Simulation summary

AsSe5TcW2 (#8)
functional: DFT (r2SCAN)
least direct gap in r2SCAN, from whose bands the model starts: 1.22 eV

Ca2TiGeO6 (P21/m)
functional: DFT (r2SCAN)
formation energy: -3.0 eV/atom

InLiLu2 (#225)
functional: DFT (r2SCAN)
formation energy: -0.3 eV/atom

CdSe3Th (#63)
functional: DFT (r2SCAN)
formation energy: -1.5 eV/atom

PTi (#194)
functional: isotropic Eliashberg theory in PBEsol
superconducting temperature by isotropic Eliashberg theory: 0.2 K

ClFLu2P (#164)
functional: r2SCAN+rVV10
density: 7.42 g/cm³
energy above competing phases: 84 meV/atom
cohesive energy: 5.55 eV/atom
states at Fermi level: 0.25 per eV per atom

GaHLa3 (#221)
functional: DFT-PBEsol
density: 6.85 g/cm³
states at Fermi level: 1.30 per eV per atom

AlPS4 (P222)
functional: r2SCAN+D4
volume: 26 Å³/atom
measured: volume 23.99 Å³/atom (diffraction)

Ag2HgPd (#123)
functional: DFT-PBEsol
formation energy: -0.1 eV/atom

H6IrNa2Ni (#225)
functional: DFT (r2SCAN)
remark: the magnetic order is undecided
largest atomic moment: 0.71 μB
magnetisation: 0.00 T
size of the spin polarisation at Fermi level: 0.0 %
lead of parallel spins over the best other order: -2.4 meV per magnetic atom

O3Rb2Te (#14)
functional: DFT (r2SCAN)
net magnetic moment: 0.0 μB/atom

paraelectric LiNbO3 (#167)
functional: hybrid DFT (HSE06)
volume: 10 Å³/atom
measured: volume 10.29 Å³/atom (diffraction)